First-principles data

| compound | space group | case | functional | remark | static permittivity | measured |
|---|---|---|---|---|---|---|
| β-cristobalite silica | I-42d, No. 122 | under biaxial strain of +1% in the (001) plane | GGA-PBE | - | 4 | unstrained SiO2 (amorphous): static permittivity 3.78 (298 K) |
| rutile germanium dioxide | P42/mnm, No. 136 | under biaxial strain of +3% in the (001) plane | GGA-PBE | doubtful | 22 | unstrained GeO2 (P42/mnm): static permittivity 14.5 (single crystal, in the basal plane, infrared reflectance) |
| lithium hydrosulfide (LiHS) | Ama2, No. 40 | under +6.75% shear between [001] and [010] | r²SCAN | - | 5 | - |
| germanium carbide (GeC) | P3m1, No. 156 | under biaxial strain of -3% in the (0001) plane | r²SCAN | - | 10 | - |
| Al2PAs | R3m, No. 160 | - | GGA-PBEsol | - | 11 | - |
| GaInO3 II | - | - | LDA | - | 12 | - |
| CsCuSe2 | Cmcm, No. 63 | - | GGA-PBEsol | doubtful | 9 | - |
| wurtzite zinc selenide | P63mc, No. 186 | under biaxial strain of +1.5% in the (0001) plane | GGA-PBEsol | doubtful | 10 | unstrained ZnSe (cubic, F-43m): static permittivity 9.25 (constant stress) |